La2Ti2O7 [Cmc21] was studied in HSEsol, where its calculated minimum direct energy gap equals 4.663 eV. In the lab, La2Ti2O7 (monoclinic perovskite, P21) shows a band gap of 3.8 eV. Si<sub>2</sub>GeO<sub>6</sub> [C2] (+1.5% (001) biaxial strain) was studied in HSE06@PBE, where its calculated minimum direct energy gap equals 6.624 eV. antifluorite Na<sub>2</sub>S (-1.6% (001) biaxial strain) was studied in GW (G0W0 from PBE), where its calculated minimum direct energy gap equals 4.240 eV. Within GGA-PBE, Li<sub>2</sub>HN [R3m] is found to have a calculated minimum direct energy gap of 2.582 eV. Within r2SCAN+D3(BJ), monoclinic InSe is found to have a calculated minimum direct energy gap of 1.389 eV. As measured, InSe (hexagonal layered) has a smallest direct gap of 1.4 eV. ZrGeSi<sub>2</sub>O<sub>8</sub> [C2/m] was studied in GW (G0W0 from PBE), where its calculated minimum direct energy gap equals 5.026 eV. LuScO<sub>3</sub> [R3m] (-1.5% strain applied along the [0001] axis) was studied in PW91, where its calculated minimum direct energy gap equals 3.330 eV. BaTiO3 [Amm2] was studied in HSEsol, where its calculated minimum direct energy gap equals 4.343 eV. In the lab, BaTiO3 (tetragonal, P4mm) shows a smallest direct gap of 3.13 eV (single crystal, 298 K, from k^2 extrapolation, optical absorption edge). Within HSE, rock-salt CdS is found to have a calculated minimum direct energy gap of 2.760 eV. In the lab, CdS (P63mc) shows a band gap of 2.4 eV (bulk). rhombohedral BiFeO3 [R3c] was studied in HSE, where its calculated minimum direct energy gap equals 3.478 eV and its maximum site-projected spin moment equals 4.118 μB. In the lab, BiFeO3 (R3c) shows an ordered moment of 3.7 μB (perovskite, for Fe, neutron diffraction). Within HSE06@PBE, GeSi<sub>2</sub>N<sub>4</sub> [Pm] (applied [001]–[010] shear of +1.12%) is found to have a calculated minimum direct energy gap of 5.293 eV. YNbO<sub>4</sub> [Cmmm] (under 3 GPa) was studied in r²SCAN, where its calculated minimum direct energy gap equals 2.920 eV. When YNbO4 (C2/c) at ambient pressure is measured, the band gap is 4.1 eV (powder, absorption edge and luminescence excitation).